{"compound": "monoclinic AgSnGe2Te4", "space_group": "P2/m, monoclinic", "system": "+0.75% uniaxial strain along [010]", "method": "DFT (PBEsol)", "volume [Å³/atom]": 26.2}
{"compound": "Ga2TeSe", "space_group": "P63mc", "method": "PET-OMat-S+D3(BJ) (machine-learned potential)", "volume [Å³/atom]": 27.2}
{"compound": "monoclinic yttrium bismuth copper telluride YBiCu2Te4", "space_group": "P2/m, monoclinic", "method": "AM05", "volume [Å³/atom]": 27.8}
{"compound": "L12 Ni3Sn", "system": "+1.2% uniaxial strain along [001]", "method": "DFT (PBEsol)", "volume [Å³/atom]": 12.5, "measured": "unstrained Ni3Sn (Pm-3m): volume 13.03 Å³/atom (diffraction)"}
{"compound": "tetragonal intermetallic Sc3Ni2Hg", "space_group": "P4/mmm, tetragonal", "method": "hybrid DFT (HSE06)", "volume [Å³/atom]": 17.6}
{"compound": "SrHgGeSe4", "space_group": "Ama2", "method": "r2SCAN+D3(BJ)", "volume [Å³/atom]": 27.8, "measured": "volume 27.61 Å³/atom (293 K, diffraction)"}
{"compound": "Ba2VO3H", "space_group": "Immm", "method": "DFT (r2SCAN)", "volume [Å³/atom]": 14.9}
{"compound": "monoclinic lead sulfide Pb2S3", "space_group": "C2/c, monoclinic", "method": "DFT (PBEsol)", "volume [Å³/atom]": 24.5}
{"compound": "trigonal barium disilicide", "space_group": "P-3m1, trigonal", "system": "-1% uniaxial strain along [1-100]", "method": "MS-PBEl", "volume [Å³/atom]": 25.6, "measured": "unstrained BaSi2 (P-3m1): volume 25.20 Å³/atom (diffraction)"}
{"compound": "monoclinic cadmium strontium oxide CdSr4O5", "space_group": "C2/m, monoclinic", "method": "PET-MAD-S 1.6 (machine-learned potential)", "volume [Å³/atom]": 16.3}
{"compound": "tetragonal Ge9Sn", "space_group": "I-4, tetragonal", "method": "AM05", "volume [Å³/atom]": 24.3}
{"compound": "rhombohedral intermetallic Sc4AgNi2Hg", "space_group": "R-3m, rhombohedral", "method": "DFT (r2SCAN)", "volume [Å³/atom]": 18.2}